Relaxed structures from a DFT study of interstitial Mn in HfZrO4 (Cmmm)

They can include metastable forms and reference structures, such as a clean host or a free molecule. Learned potentials proposed many of the starting structures, and made any amorphous part.

A periodic cell (Hf12MnO48Zr12, charge +2, atomic moments summing to 4.7 μB), relaxed in r2SCAN with forces of up to 0.21 eV/Å left:
73
Lattice="6.855 -6.8707 0 -6.855 -6.8707 0 0 0 -9.7154" pbc="T T T"
Hf -6.812 -6.91 -9.681
O -2.098 -6.811 -9.68
Hf -0.059 -6.772 -9.684
Hf -3.388 -3.525 -9.685
O -1.349 -3.485 -9.68
Hf 3.365 -3.388 -9.681
O -1.401 -10.33 -9.625
O 4.809 -6.84 -9.625
O 0.053 -12.395 -8.12
Zr 0.047 -10.275 -8.102
O -3.443 -8.986 -8.071
O 3.408 -8.999 -8.129
O 0 -8.169 -8.129
Zr -3.47 -6.887 -8.077
Zr 3.362 -6.893 -8.1
O 0.036 -5.534 -8.076
O -3.482 -4.763 -8.077
O 3.353 -4.773 -8.119
Zr 0.024 -3.41 -8.077
O -0.003 -1.311 -8.071
Hf -0.043 -13.679 -6.479
O -1.317 -10.317 -6.479
O 1.356 -10.257 -6.479
Hf 3.438 -10.274 -6.479
O -4.805 -6.867 -6.479
O -2.103 -6.863 -6.479
Hf -0.03 -6.894 -6.479
O 2.052 -6.91 -6.479
O 4.724 -6.851 -6.479
Hf 3.451 -3.489 -6.479
O -1.345 -3.435 -6.479
O 1.358 -3.43 -6.478
Zr 0.046 -10.275 -4.858
O -3.444 -8.986 -4.887
Zr -3.47 -6.887 -4.881
Zr 3.36 -6.893 -4.856
O 0.035 -5.535 -4.88
O -3.483 -4.763 -4.881
Zr 0.022 -3.411 -4.881
O -0.004 -1.312 -4.887
O 0.054 -12.396 -4.838
O 3.408 -8.999 -4.83
O 0.001 -8.17 -4.83
O 3.354 -4.773 -4.838
O -1.401 -10.328 -3.333
Hf -6.812 -6.91 -3.277
O -2.098 -6.813 -3.277
Hf -0.059 -6.774 -3.273
O 4.809 -6.838 -3.333
Hf -3.389 -3.524 -3.273
O -1.35 -3.485 -3.277
Hf 3.364 -3.387 -3.277
O -4.768 -6.894 -3.214
O 1.32 -3.404 -3.215
O 1.313 -10.205 -3.099
O 2.094 -6.966 -3.099
O -0.111 -12.468 -1.621
Zr -0.329 -10.467 -1.622
O -3.383 -8.975 -1.621
O 3.609 -8.98 -1.622
Mn 1.703 -8.584 -1.617
O -0.203 -8.188 -1.619
Zr -3.39 -6.883 -1.621
Zr 3.736 -6.701 -1.62
O -0.015 -5.528 -1.622
O -3.432 -4.77 -1.621
O 3.518 -4.7 -1.622
Zr -0.058 -3.415 -1.621
O -0.065 -1.323 -1.621
O 1.314 -10.203 -0.143
O 2.094 -6.962 -0.142
O -4.767 -6.894 -0.028
O 1.32 -3.404 -0.028

A periodic cell (Hf12MnO48Zr12, charge +4, atomic moments summing to 2.9 μB), relaxed in r2SCAN with forces of up to 0.24 eV/Å left:
73
Lattice="6.855 -6.8707 0 -6.855 -6.8707 0 0 0 -9.7154" pbc="T T T"
Hf -6.802 -6.91 -9.674
O -2.097 -6.84 -9.7
Hf -0.095 -6.743 -9.671
Hf -3.352 -3.554 -9.671
O -1.35 -3.458 -9.7
Hf 3.355 -3.387 -9.673
O -1.392 -10.32 -9.623
O 4.8 -6.849 -9.623
O 0.082 -12.35 -8.147
Zr 0.014 -10.228 -8.072
O 3.412 -9.026 -8.117
O -0.005 -8.142 -8.116
Zr -3.457 -6.925 -8.07
Zr 3.394 -6.94 -8.072
O 0.077 -5.512 -8.1
O -3.526 -4.786 -8.1
O 3.327 -4.817 -8.146
Zr 0.009 -3.372 -8.07
O -0.015 -1.279 -8.05
O -3.434 -9.018 -8.049
Hf 0 -13.627 -6.48
O -1.311 -10.313 -6.48
O 1.342 -10.243 -6.479
O -4.796 -6.872 -6.478
O 2.066 -6.926 -6.479
O 4.718 -6.855 -6.479
O -2.089 -6.833 -6.478
Hf -0.018 -6.846 -6.478
Hf -3.429 -3.452 -6.479
O -1.358 -3.465 -6.479
Hf 3.406 -3.541 -6.478
O 1.347 -3.426 -6.479
Zr 0.013 -10.228 -4.887
O -3.432 -9.018 -4.908
Zr -3.457 -6.925 -4.887
Zr 3.394 -6.939 -4.886
O 0.077 -5.512 -4.857
O -3.524 -4.786 -4.857
Zr 0.009 -3.373 -4.887
O -0.014 -1.279 -4.909
O 0.08 -12.351 -4.812
O 3.412 -9.026 -4.841
O -0.005 -8.143 -4.84
O 3.325 -4.818 -4.811
O -1.393 -10.319 -3.336
Hf -6.803 -6.91 -3.285
O -2.097 -6.84 -3.257
O 4.8 -6.848 -3.335
Hf -0.095 -6.744 -3.286
Hf -3.352 -3.554 -3.287
O -1.35 -3.457 -3.257
Hf 3.355 -3.387 -3.284
O -4.766 -6.925 -3.228
O 1.319 -3.373 -3.228
O 1.358 -9.973 -2.955
O 2.049 -7.198 -2.954
O -0.082 -12.449 -1.621
Zr -0.377 -10.482 -1.622
O -3.361 -8.993 -1.621
O 3.511 -8.969 -1.621
Mn 1.705 -8.585 -1.621
O -0.101 -8.199 -1.621
Zr -3.433 -6.899 -1.621
Zr 3.785 -6.686 -1.621
O 0.001 -5.524 -1.621
O -3.447 -4.773 -1.621
O 3.489 -4.719 -1.621
Zr -0.013 -3.399 -1.621
O -0.086 -1.304 -1.621
O 1.359 -9.971 -0.288
O 2.05 -7.196 -0.287
O -4.766 -6.924 -0.014
O 1.319 -3.372 -0.014

A periodic cell (Hf12MnO48Zr12, charge -3), relaxed in r2SCAN with forces of up to 0.25 eV/Å left:
73
Lattice="6.855 -6.8707 0 -6.855 -6.8707 0 0 0 -9.7154" pbc="T T T"
O 1.368 -10.356 -9.657
Hf -3.378 -10.325 -9.701
O 2.058 -6.817 -9.658
Hf 6.802 -6.848 -9.702
O -1.332 -10.28 -9.642
O 4.754 -6.891 -9.641
O -0.003 -5.469 -8.158
O -3.428 -4.834 -8.16
O -0.002 -12.381 -8.083
O -3.419 -9.021 -8.057
O 3.468 -9.038 -8.112
O -0.042 -8.136 -8.111
Zr -3.495 -6.953 -8.108
O 3.425 -4.794 -8.083
Zr 0.063 -3.351 -8.107
O -0.017 -1.281 -8.057
Zr 0.013 -10.238 -8.033
Zr 3.408 -6.937 -8.029
O 1.429 -10.218 -6.452
O 1.995 -6.955 -6.451
O -4.829 -6.888 -6.483
O -2.178 -6.726 -6.54
Hf -0.081 -6.747 -6.542
Hf -3.352 -3.556 -6.545
O -1.254 -3.577 -6.538
O 1.397 -3.414 -6.483
Hf -0.091 -13.617 -6.419
O -1.301 -10.328 -6.443
O 4.724 -6.847 -6.441
Hf 3.515 -3.557 -6.419
O 3.881 -9.093 -5.106
O -0.46 -8.081 -5.107
O -3.428 -9.017 -4.864
Zr -3.486 -6.911 -4.876
O 0.02 -5.504 -4.878
O -3.449 -4.801 -4.88
Zr 0.055 -3.393 -4.875
O -0.004 -1.287 -4.864
O 0.026 -12.357 -4.817
O 3.394 -4.818 -4.816
Zr 0.191 -10.005 -4.728
Zr 3.23 -7.171 -4.727
Hf 3.506 -10.223 -3.355
Hf -0.084 -6.957 -3.356
Hf -0.056 -13.673 -3.238
O -1.322 -10.28 -3.237
O -4.812 -6.886 -3.237
O -2.157 -6.93 -3.245
O 4.742 -6.896 -3.237
Hf 3.479 -3.499 -3.238
O -1.274 -3.372 -3.245
O 1.38 -3.418 -3.236
O 1.463 -10.559 -3.094
O 1.96 -6.62 -3.089
Mn 1.712 -8.59 -2.826
O -0.078 -12.428 -1.585
Zr 0.027 -10.268 -1.606
O -3.413 -8.996 -1.603
Zr -3.456 -6.867 -1.633
Zr 3.399 -6.905 -1.602
O -0.106 -5.519 -1.643
O -3.325 -4.784 -1.643
O 3.501 -4.747 -1.585
Zr 0.023 -3.438 -1.632
O -0.021 -1.307 -1.603
O 3.356 -9.007 -1.515
O 0.072 -8.164 -1.512
O -4.818 -6.877 -0.019
O -2.116 -6.908 0
Hf -0.018 -6.776 -0.029
Hf -3.416 -3.527 -0.029
O -1.316 -3.394 0
O 1.386 -3.426 -0.02

A periodic cell (Hf12MnO48Zr12, charge -2, atomic moments summing to 1.1 μB), relaxed in r2SCAN:
73
Lattice="6.855 -6.8707 0 -6.855 -6.8707 0 0 0 -9.7154" pbc="T T T"
Hf -3.396 -10.297 -9.693
O 1.362 -10.343 -9.669
Hf 6.818 -6.878 -9.693
O 2.063 -6.829 -9.67
O -1.341 -10.293 -9.618
O 4.765 -6.88 -9.617
O -0.007 -5.491 -8.175
O -3.425 -4.812 -8.175
O 0.012 -12.389 -8.087
O -3.418 -9.008 -8.054
O 3.45 -9.024 -8.112
O -0.027 -8.15 -8.112
Zr -3.489 -6.93 -8.11
O 3.411 -4.785 -8.086
Zr 0.057 -3.374 -8.109
O -0.017 -1.296 -8.053
Zr 0.021 -10.254 -8.029
Zr 3.402 -6.92 -8.029
O -4.825 -6.878 -6.488
Hf -0.08 -6.762 -6.543
O -2.167 -6.737 -6.534
O -1.265 -3.567 -6.533
Hf -3.352 -3.541 -6.544
O 1.392 -3.424 -6.488
Hf -0.077 -13.632 -6.43
O -1.304 -10.336 -6.44
O 1.416 -10.23 -6.434
O 2.007 -6.944 -6.433
O 4.726 -6.838 -6.44
Hf 3.5 -3.542 -6.429
O 3.816 -9.083 -5.078
O -0.396 -8.091 -5.078
O -3.426 -9.01 -4.869
Zr -3.486 -6.907 -4.88
O 0.028 -5.505 -4.887
O -3.458 -4.799 -4.888
Zr 0.054 -3.397 -4.879
O -0.006 -1.294 -4.868
O 0.012 -12.37 -4.815
Zr 0.136 -10.082 -4.762
Zr 3.288 -7.093 -4.761
O 3.41 -4.804 -4.815
O -2.153 -6.897 -3.256
Hf -0.084 -6.908 -3.345
Hf -3.348 -3.398 -3.345
O -1.28 -3.406 -3.256
Hf -3.384 -10.341 -3.24
O -1.313 -10.249 -3.235
O -4.811 -6.886 -3.237
O 4.736 -6.923 -3.235
Hf 6.808 -6.834 -3.239
O 1.379 -3.419 -3.236
O 1.417 -10.527 -3.119
O 2.005 -6.652 -3.117
Mn 1.712 -8.59 -2.702
O -0.091 -12.454 -1.585
Zr -0.019 -10.334 -1.561
O -3.411 -8.982 -1.605
O 3.422 -8.977 -1.572
O 0.004 -8.195 -1.57
Zr -3.447 -6.86 -1.634
Zr 3.443 -6.84 -1.559
O -0.084 -5.537 -1.646
O -3.35 -4.766 -1.645
O 3.516 -4.72 -1.586
Zr 0.015 -3.444 -1.633
O -0.022 -1.321 -1.606
O -4.811 -6.877 -0.023
O -2.111 -6.905 -0.003
Hf -0.021 -6.815 -0.034
Hf -3.411 -3.487 -0.033
O -1.321 -3.397 -0.003
O 1.379 -3.427 -0.024

A periodic cell (Hf12MnO48Zr12, charge -2, atomic moments summing to 2.8 μB), relaxed in r2SCAN with forces of up to 0.14 eV/Å left:
73
Lattice="6.855 -6.8707 0 -6.855 -6.8707 0 0 0 -9.7154" pbc="T T T"
Hf -3.429 -10.273 -9.687
O -2.094 -6.908 -9.708
O -1.337 -3.393 -9.71
Hf 0.003 -0.027 -9.685
O -1.384 -10.307 -9.593
O 4.793 -6.858 -9.598
O 0.015 -5.507 -8.176
O -3.435 -4.799 -8.179
O 0.039 -12.398 -8.099
O -3.441 -9 -8.053
O 3.458 -9.008 -8.116
O -0.022 -8.153 -8.11
Zr -3.476 -6.914 -8.107
O 3.375 -4.784 -8.096
Zr 0.047 -3.389 -8.107
Zr 0.034 -10.263 -8.028
Zr 3.384 -6.912 -8.029
O -0.007 -1.299 -8.05
O -1.315 -10.352 -6.459
O 1.437 -10.235 -6.489
O -4.818 -6.871 -6.493
Hf -0.077 -6.783 -6.532
O -2.158 -6.749 -6.527
O -1.271 -3.57 -6.533
Hf -3.365 -3.524 -6.536
O 1.381 -3.426 -6.489
Hf -0.074 -13.626 -6.436
O 2.01 -6.944 -6.445
O 4.727 -6.815 -6.447
Hf 3.51 -3.544 -6.433
O 3.814 -9.054 -5.071
O -0.351 -8.109 -5.056
O -3.446 -9.009 -4.875
Zr -3.492 -6.903 -4.879
O 0.04 -5.513 -4.885
O -3.454 -4.8 -4.886
Zr 0.05 -3.405 -4.883
O 0.002 -1.295 -4.877
O 0.049 -12.375 -4.813
Zr 3.287 -7.069 -4.764
O 3.37 -4.81 -4.821
Zr 0.168 -10.107 -4.735
Hf -0.014 -13.725 -3.253
O -1.388 -10.306 -3.278
O -2.139 -6.897 -3.266
Hf -0.072 -6.902 -3.334
O 4.763 -6.899 -3.258
Hf -3.37 -3.397 -3.348
O -1.296 -3.417 -3.264
O -4.796 -6.883 -3.222
Hf 3.434 -3.452 -3.25
O 1.35 -3.419 -3.227
O 2.031 -6.671 -3.065
O 1.43 -10.491 -2.995
Mn 1.72 -8.565 -2.652
O -0.116 -12.467 -1.588
Zr -0.168 -10.382 -1.583
O -3.419 -8.976 -1.608
O 3.475 -8.939 -1.583
O -0.03 -8.227 -1.579
Zr -3.403 -6.845 -1.631
O -0.092 -5.552 -1.639
O -3.328 -4.757 -1.641
O 3.512 -4.722 -1.583
Zr -0.031 -3.456 -1.632
O -0.029 -1.324 -1.609
Zr 3.575 -6.796 -1.548
O 1.342 -10.289 -0.011
O -4.791 -6.879 -0.033
O 2.087 -6.869 -0.012
Hf 0.003 -6.839 -0.029
Hf -3.448 -3.468 -0.035
O 1.355 -3.425 -0.035

A periodic cell (Hf12MnO48Zr12, charge +3, atomic moments summing to 3.9 μB), relaxed in r2SCAN with forces of up to 0.18 eV/Å left:
73
Lattice="6.855 -6.8707 0 -6.855 -6.8707 0 0 0 -9.7154" pbc="T T T"
O 1.41 -10.384 -9.675
O -2.108 -6.844 -9.679
O 2.054 -6.785 -9.688
O -1.29 -3.433 -9.682
O 3.415 -8.94 -8.165
O 0.031 -8.222 -8.189
Zr 0.167 -3.355 -8.156
O -0.024 -12.423 -8.089
Zr -0.031 -10.353 -8.133
O -3.438 -8.978 -8.114
Zr -3.553 -6.943 -8.143
Zr 3.485 -6.804 -8.138
O 3.47 -4.73 -8.087
O 0.04 -1.308 -8.114
O -0.114 -5.549 -7.951
O -3.177 -4.761 -7.845
Hf -3.385 -10.282 -6.475
O -1.329 -10.248 -6.479
O 1.304 -10.195 -6.48
Hf 3.267 -9.989 -6.455
Hf 0.186 -7.164 -6.495
O -2.065 -6.953 -6.49
O 2.148 -6.954 -6.475
O -4.791 -6.859 -6.48
O 4.781 -6.899 -6.482
Hf 6.836 -6.867 -6.481
Mn -1.699 -5.142 -6.498
O 1.387 -3.418 -6.477
O -1.338 -3.326 -6.48
O -0.23 -5.519 -5.117
O -3.294 -4.727 -5.004
O -0.019 -12.419 -4.87
O 3.478 -4.724 -4.868
Zr -0.039 -10.348 -4.821
O -3.434 -8.967 -4.846
O 3.424 -8.924 -4.768
O 0.034 -8.21 -4.788
Zr -3.56 -6.916 -4.808
Zr 3.489 -6.795 -4.824
Zr 0.137 -3.341 -4.817
O 0.028 -1.302 -4.846
O 1.396 -10.363 -3.269
O -2.112 -6.84 -3.274
O 2.043 -6.764 -3.284
O -1.296 -3.435 -3.274
Hf -3.373 -10.301 -3.213
O -1.308 -10.289 -3.199
O 4.757 -6.858 -3.2
O -4.792 -6.814 -3.211
Hf -0.045 -6.845 -3.226
Hf 6.819 -6.836 -3.211
Hf -3.372 -3.466 -3.239
O 1.385 -3.474 -3.225
O -0.004 -12.391 -1.621
Zr 0.111 -10.282 -1.617
O -3.414 -8.968 -1.619
O 3.435 -9.006 -1.606
O 0.013 -8.14 -1.635
Zr -3.392 -6.862 -1.613
Zr 3.339 -6.864 -1.626
O -0.043 -5.523 -1.628
O -3.359 -4.754 -1.612
O 3.456 -4.756 -1.624
Zr -0.011 -3.414 -1.625
O 0.013 -1.308 -1.623
Hf -3.364 -10.316 -0.033
O -1.305 -10.291 -0.04
O 4.758 -6.859 -0.042
O -4.791 -6.801 -0.022
Hf -0.033 -6.809 -0.001
Hf 6.82 -6.842 -0.031
O 1.395 -3.463 -0.036
Hf -3.356 -3.429 -0.014

A periodic cell (Hf12MnO48Zr12, charge +2, atomic moments summing to 4.7 μB), relaxed in r2SCAN with forces of up to 0.21 eV/Å left:
73
Lattice="6.855 -6.8707 0 -6.855 -6.8707 0 0 0 -9.7154" pbc="T T T"
Hf 0.014 -13.704 -9.707
Hf -3.434 -10.255 -9.711
O 1.324 -10.287 -9.714
Hf 0.002 -6.907 -9.713
O 4.785 -6.864 -9.697
Hf -3.444 -3.458 -9.707
O -1.358 -3.426 -9.697
O -0.037 -12.408 -8.088
Zr -0.066 -10.299 -8.106
O -3.388 -8.972 -8.083
O 3.437 -8.964 -8.125
O -0.041 -8.189 -8.082
Zr -3.367 -6.864 -8.103
Zr 3.396 -6.846 -8.111
O -0.019 -5.56 -8.101
O -3.393 -4.754 -8.089
O 3.442 -4.732 -8.102
Zr 0.029 -3.443 -8.107
O -0.013 -1.327 -8.125
O 1.387 -10.295 -6.565
O -4.818 -6.868 -6.565
Hf -3.415 -10.31 -6.484
Hf 3.478 -10.239 -6.524
O 2.062 -6.884 -6.486
O 4.753 -6.878 -6.482
Hf -0.015 -6.85 -6.484
O -1.33 -3.415 -6.481
O 1.362 -3.407 -6.486
Hf -0.053 -0.052 -6.524
O -1.31 -10.273 -6.387
O -2.119 -6.888 -6.387
O 0.087 -12.458 -4.886
Zr 0.242 -10.448 -4.92
O 3.411 -8.975 -4.853
Zr 3.419 -6.893 -4.883
Zr -3.672 -6.714 -4.922
O 0.026 -5.514 -4.894
O 3.398 -4.778 -4.894
O -3.519 -4.704 -4.886
Zr 0.006 -3.397 -4.883
O 0.012 -1.315 -4.853
O -3.493 -8.977 -4.808
O 0.062 -8.186 -4.807
Mn -1.716 -8.584 -4.04
O -1.353 -10.38 -3.294
O 4.771 -6.852 -3.256
O -2.079 -6.787 -3.298
O -1.347 -3.438 -3.258
O 1.371 -10.312 -3.209
Hf 6.824 -6.868 -3.224
O -4.802 -6.848 -3.211
O 2.126 -6.771 -3.215
Hf 0.131 -6.635 -3.187
Hf 3.294 -3.659 -3.186
O 1.299 -3.519 -3.216
Hf -3.399 -3.426 -3.223
O -3.401 -9.015 -1.711
O -0.029 -8.148 -1.711
O -0.015 -12.399 -1.625
Zr 0.013 -10.29 -1.618
O 3.441 -8.995 -1.62
Zr -3.444 -6.876 -1.619
Zr 3.488 -6.917 -1.585
O -3.414 -4.765 -1.624
Zr -0.064 -3.375 -1.589
O -0.017 -1.296 -1.62
O 0.001 -5.497 -1.546
O 3.42 -4.795 -1.544
O -1.352 -10.263 -0.028
O -4.753 -6.874 0
O -2.079 -6.899 -0.027
O 2.077 -6.904 -0.015
O 1.345 -3.389 -0.016

A periodic cell (Hf12MnO48Zr12, charge +2, atomic moments summing to 4.7 μB), relaxed in r2SCAN with forces of up to 0.13 eV/Å left:
73
Lattice="6.855 -6.8707 0 -6.855 -6.8707 0 0 0 -9.7154" pbc="T T T"
O 1.347 -10.336 -9.696
O -4.779 -6.9 -9.695
O 4.764 -6.875 -9.714
Hf -3.427 -3.464 -9.704
O -1.341 -3.496 -9.714
Hf -0.004 -0.032 -9.703
O 0.007 -12.43 -8.118
Zr -0.052 -10.307 -8.107
O -3.431 -9.045 -8.101
O 3.411 -9.018 -8.097
O 0 -8.191 -8.103
Zr -3.378 -6.931 -8.107
Zr 3.376 -6.912 -8.112
O 0.044 -5.566 -8.094
O -3.438 -4.807 -8.118
O 3.379 -4.803 -8.093
Zr 0.048 -3.456 -8.112
O 0.011 -1.35 -8.098
O -1.371 -10.389 -6.472
O 1.329 -10.344 -6.499
Hf -6.819 -6.851 -6.523
O -4.763 -6.894 -6.5
Hf 0.024 -6.881 -6.481
O 4.8 -6.878 -6.541
O -2.061 -6.848 -6.473
Hf -3.468 -3.516 -6.522
O -1.377 -3.489 -6.542
Hf 3.399 -3.484 -6.482
O 2.112 -6.894 -6.426
O 1.31 -3.473 -6.426
O 0.003 -12.453 -4.851
Zr 0.018 -10.376 -4.892
O -3.396 -8.981 -4.923
O 3.497 -9.047 -4.895
O -0.036 -8.258 -4.924
Zr 3.6 -7.018 -4.92
Zr -3.45 -6.863 -4.895
O -3.437 -4.784 -4.852
Zr -0.179 -3.347 -4.922
O -0.072 -1.319 -4.894
O 0.037 -5.584 -4.763
O 3.38 -4.784 -4.762
Mn 1.705 -5.183 -3.644
O 1.347 -10.306 -3.252
O 2.079 -7.07 -3.27
O -4.779 -6.927 -3.254
O 1.345 -3.295 -3.268
Hf 3.403 -10.324 -3.237
O -1.296 -10.231 -3.232
Hf -3.283 -10.064 -3.209
Hf -0.155 -7.179 -3.211
O -2.138 -7.002 -3.231
O 4.792 -6.906 -3.233
O -1.37 -3.459 -3.233
Hf 0.019 -0.042 -3.235
O 0.071 -5.614 -1.754
O 3.365 -4.752 -1.747
O 0.017 -12.466 -1.635
Zr 0.056 -10.391 -1.589
O 3.446 -9.012 -1.613
Zr 3.478 -6.926 -1.611
Zr -3.49 -6.846 -1.59
O -3.452 -4.771 -1.635
Zr -0.053 -3.44 -1.61
O -0.02 -1.353 -1.613
O -3.408 -8.966 -1.537
O -0.028 -8.271 -1.536
O -1.358 -10.396 -0.024
O 2.085 -6.877 -0.037
O -2.073 -6.84 -0.025
Hf 0.007 -6.849 -0.008
O 1.339 -3.49 -0.037
Hf 3.418 -3.52 -0.007

A periodic cell (Hf12MnO48Zr12, charge +1, atomic moments summing to 3.8 μB), relaxed in r2SCAN with forces of up to 0.16 eV/Å left:
73
Lattice="6.855 -6.8707 0 -6.855 -6.8707 0 0 0 -9.7154" pbc="T T T"
O 1.341 -10.294 -9.681
Hf 3.402 -10.309 -9.714
O 2.09 -6.904 -9.681
O -4.778 -6.945 -9.621
O 1.353 -3.384 -9.624
O 0.006 -12.403 -8.078
Zr -0.019 -10.288 -8.079
O -3.211 -9.025 -8.077
O 3.466 -9.001 -8.073
O -0.039 -8.197 -8.074
Zr 3.451 -6.909 -8.077
Zr -3.209 -6.8 -8.078
O -0.046 -5.586 -8.076
O 3.422 -4.796 -8.079
O -3.381 -4.742 -8.076
Zr -0.214 -3.525 -8.076
O -0.214 -1.301 -8.075
Mn 1.716 -1.724 -7.964
O 1.342 -10.296 -6.47
O -4.792 -6.949 -6.523
O 2.087 -6.902 -6.47
O 1.367 -3.374 -6.526
Hf -0.064 -13.639 -6.418
O -1.32 -10.374 -6.428
Hf 3.4 -10.313 -6.436
O -2.05 -6.853 -6.381
Hf 0.028 -6.885 -6.436
O 4.75 -6.824 -6.427
Hf 3.493 -3.557 -6.422
O -1.375 -3.476 -6.381
O -3.415 -9.02 -4.867
O -0.009 -1.308 -4.867
O 0.015 -12.406 -4.801
Zr 0.036 -10.284 -4.817
O 3.425 -9.008 -4.826
O 0.006 -8.19 -4.825
Zr -3.47 -6.907 -4.838
Zr 3.39 -6.913 -4.817
O 0.054 -5.538 -4.842
O -3.479 -4.79 -4.842
O 3.415 -4.791 -4.803
Zr 0.042 -3.42 -4.834
Hf -3.404 -10.295 -3.213
O -1.332 -10.299 -3.217
O 1.368 -10.306 -3.215
O -4.794 -6.929 -3.219
O -2.111 -6.874 -3.218
O 2.062 -6.893 -3.215
O 4.762 -6.9 -3.219
Hf -0.031 -6.844 -3.216
Hf -3.396 -3.482 -3.218
O -1.314 -3.453 -3.22
O 1.369 -3.399 -3.219
Hf -0.022 -0.033 -3.213
O 0.019 -12.414 -1.622
Zr 0.026 -10.293 -1.612
O -3.421 -9.012 -1.574
O 3.426 -9.006 -1.611
O 0.005 -8.193 -1.612
Zr -3.475 -6.903 -1.592
Zr 3.405 -6.906 -1.614
O 0.054 -5.541 -1.594
O -3.478 -4.785 -1.594
O 3.413 -4.785 -1.623
Zr 0.052 -3.425 -1.59
O -0.003 -1.315 -1.574
O -2.048 -6.849 -0.058
O -1.376 -3.477 -0.056
Hf -0.041 -13.667 -0.007
O -1.329 -10.362 -0.006
Hf 0.031 -6.889 0
O 4.758 -6.837 -0.005
Hf 3.472 -3.532 -0.009

A periodic cell (Hf12MnO48Zr12, charge +1, atomic moments summing to 3.8 μB), relaxed in r2SCAN with forces of up to 0.20 eV/Å left:
73
Lattice="6.855 -6.8707 0 -6.855 -6.8707 0 0 0 -9.7154" pbc="T T T"
Hf 0.013 -13.71 -9.702
O 1.34 -10.288 -9.704
Hf 3.416 -10.299 -9.701
O -4.767 -6.85 -9.706
O 4.781 -6.841 -9.695
O -1.352 -3.429 -9.694
O 0.013 -12.385 -8.103
Zr -0.033 -10.264 -8.098
O -3.425 -8.992 -8.094
O 3.408 -8.973 -8.096
O -0.003 -8.15 -8.095
Zr -3.396 -6.879 -8.1
Zr 3.392 -6.865 -8.101
O 0.045 -5.515 -8.099
O -3.44 -4.757 -8.105
O 3.383 -4.756 -8.098
Zr 0.038 -3.405 -8.102
O 0.022 -1.297 -8.097
Hf 0.027 -13.694 -6.501
O -1.365 -10.344 -6.473
O 1.335 -10.294 -6.488
Hf 3.4 -10.322 -6.504
O -4.761 -6.849 -6.487
O -2.063 -6.797 -6.476
Hf 0.021 -6.823 -6.479
O 4.794 -6.842 -6.52
O -1.365 -3.429 -6.518
Hf 3.406 -3.449 -6.477
O 2.103 -6.857 -6.443
O 1.325 -3.411 -6.442
Zr 0.005 -10.32 -4.876
O 3.479 -8.992 -4.886
O -3.388 -8.935 -4.927
O -0.034 -8.205 -4.925
Zr 3.544 -6.927 -4.893
Zr -3.432 -6.823 -4.876
Zr -0.116 -3.351 -4.894
O -0.054 -1.281 -4.885
O 0.016 -12.406 -4.849
O 0.055 -5.521 -4.792
O 3.363 -4.751 -4.79
O -3.441 -4.735 -4.849
Mn 1.727 -5.13 -3.413
O 1.342 -10.26 -3.242
Hf 3.403 -10.275 -3.236
O -1.319 -10.239 -3.237
Hf -3.35 -10.076 -3.231
Hf -0.076 -7.056 -3.235
O 2.094 -7.075 -3.242
Hf -6.83 -6.869 -3.237
O -4.767 -6.886 -3.243
O -2.109 -6.905 -3.237
O 4.799 -6.842 -3.237
O -1.372 -3.428 -3.236
O 1.334 -3.194 -3.234
O 0.052 -5.54 -1.693
O 3.376 -4.729 -1.694
O 0.02 -12.41 -1.631
Zr 0.018 -10.324 -1.602
O 3.464 -8.978 -1.601
O -0.037 -8.211 -1.553
Zr 3.499 -6.889 -1.599
Zr -3.443 -6.816 -1.601
O -3.444 -4.731 -1.629
Zr -0.068 -3.379 -1.605
O -0.037 -1.291 -1.601
O -3.389 -8.929 -1.547
O -1.358 -10.341 -0.006
O 2.093 -6.853 -0.032
O -2.068 -6.802 -0.005
Hf 0.013 -6.817 -0.008
Hf 3.415 -3.455 -0.005
O 1.335 -3.419 -0.031

A periodic cell (Hf12MnO48Zr12, charge +1), relaxed in r2SCAN:
73
Lattice="6.855 -6.8707 0 -6.855 -6.8707 0 0 0 -9.7154" pbc="T T T"
O 1.326 -10.282 -9.672
Hf 3.38 -10.285 -9.71
Hf 0.05 -6.913 -9.711
O 2.103 -6.915 -9.673
Hf 3.435 -3.443 -9.698
Hf -0.006 -0.013 -9.698
O -4.753 -7.126 -9.563
O 1.328 -3.202 -9.564
O 0.048 -12.445 -8.073
Zr -0.053 -10.332 -8.071
O -3.171 -8.979 -8.074
O 3.48 -8.988 -8.074
O -0.051 -8.211 -8.074
Zr 3.483 -6.867 -8.072
Zr -3.187 -6.799 -8.074
O -0.018 -5.582 -8.073
O 3.382 -4.754 -8.073
O -3.407 -4.745 -8.072
Zr -0.238 -3.527 -8.074
Mn 1.715 -1.729 -8.07
O -0.254 -1.348 -8.073
O -4.752 -7.123 -6.581
O 1.327 -3.203 -6.581
O 1.327 -10.282 -6.473
O 2.103 -6.917 -6.474
O -1.347 -10.364 -6.427
Hf 3.38 -10.282 -6.435
Hf 0.051 -6.915 -6.436
O -2.036 -6.829 -6.375
O 4.776 -6.835 -6.428
O -1.389 -3.499 -6.375
Hf 3.434 -3.442 -6.45
Hf -0.004 -0.015 -6.449
O 0.068 -12.433 -4.852
O 0.084 -5.538 -4.856
O -3.507 -4.789 -4.856
O 3.361 -4.765 -4.853
Zr 0.012 -10.317 -4.829
O -3.405 -9.002 -4.823
O 3.426 -8.999 -4.811
O 0.003 -8.199 -4.811
Zr -3.456 -6.905 -4.828
Zr 3.418 -6.88 -4.829
Zr 0.032 -3.424 -4.828
O -0.02 -1.325 -4.823
O -1.342 -10.369 -3.216
O 1.353 -10.316 -3.217
O -4.782 -6.909 -3.216
O -2.102 -6.859 -3.214
O 2.077 -6.882 -3.216
Hf 6.843 -6.863 -3.217
Hf 0 -6.845 -3.215
O 4.771 -6.828 -3.216
Hf -3.425 -3.482 -3.215
O -1.323 -3.468 -3.215
Hf 3.442 -3.465 -3.216
O 1.357 -3.418 -3.215
O 0.069 -12.433 -1.579
Zr 0.014 -10.316 -1.605
O -3.405 -9.002 -1.608
O 3.426 -8.999 -1.619
O 0.005 -8.199 -1.619
Zr -3.458 -6.905 -1.601
Zr 3.415 -6.882 -1.604
O 0.083 -5.538 -1.576
O -3.51 -4.789 -1.575
O 3.363 -4.765 -1.579
Zr 0.032 -3.422 -1.601
O -0.019 -1.325 -1.608
O -2.036 -6.827 -0.057
O -1.39 -3.499 -0.057
O -1.345 -10.366 -0.004
O 4.775 -6.833 -0.004
